Simulation summary

Pb2Zn3S3Se2 [R3m], on the lattice of Hg2Zn3S3Se2
functional: HISS+SOC
calculated Eg^dir: 1.574 eV

Mg2HgZnSe4 [I-42m]
functional: GLLB-SC
directionally averaged hole effective mass (harmonic mean): 0.382 m0

Sc2Se3 [R-3]
functional: DFT-r2SCAN
lowest zone-center optical phonon frequency (negative if imaginary): 97.65 cm⁻¹
average κL at 300 K: 4.271 W/mK
basal-plane (⊥ c) lattice thermal conductivity at T = 300 K: 4.731 W/mK
lattice contribution to the c-axis thermal conductivity at 300 K: 3.351 W/mK
mean κ_lat of the monoisotopic crystal at T = 300 K: 4.330 W/mK

AuBiOTe [P4/nmm]
functional: DFT-HSE06
mean atomic volume: 20.9 Å^3/atom

K2CaCdBiSb [I212121]
functional: PBE0
calculated band gap: 1.57 eV

Sr2LuAgF8 [I4/mmm]
functional: PET-MAD-S 1.6+D3(BJ) (machine-learned potential)
bulk modulus: 83 GPa

SrLaAgSe3 [C2/m]
functional: DFT-r2SCAN
heat of formation: -1.78 eV per atom

Fr2KBiH2F4 [I4/mmm]
functional: DFT-PBEsol
average electron effective mass: 0.71 m0

MgZr2Al [P4/mmm]
functional: DFT-HSE06
heat of formation: -0.20 eV per atom

AuIn [Pm-3m]
functional: optB88-vdW
mean density of states in a window of roughly ±0.2 eV centred on EF: 0.393 states/eV per atom
average vF: 11.36 10⁵ m/s

Ta2NbRu [Fm-3m]
functional: DFT-HSE06
mean density of states in a window of roughly ±0.2 eV centred on EF: 0.550 states/eV per atom
average vF: 5.275 10⁵ m/s

ZnCdSSe [Pmc21]
functional: DFT-HSE06
calculated band gap: 2.28 eV
experimental value: Cd0.5Zn0.5S0.5Se0.5 (wurtzite, P63mc): band gap = 2.43 eV (film, 300 K, optical transmission)

SrBaPCl [P3m1]
functional: DFT-HSE06
calculated band gap: 2.29 eV

Ca2LaInO [P4/mmm]
functional: DFT-HSE06
mean density of states in a window of roughly ±0.4 eV centred on EF: 0.184 states/eV per atom
highest zone-center phonon frequency of the computed cell: 310.4 cm⁻¹

MgCd3Zn2Se6 [P3m1]
functional: PET-MAD-S 1.6 (machine-learned potential)
remark: without LO-TO splitting
highest-frequency Γ mode without LO–TO splitting: 317 cm⁻¹

MgZr4InC2 [P-6m2]
functional: PET-MAD-S 1.6 (machine-learned potential)
remark: doubtful: the cell is unstable against strain in DFT
bulk modulus: 88 GPa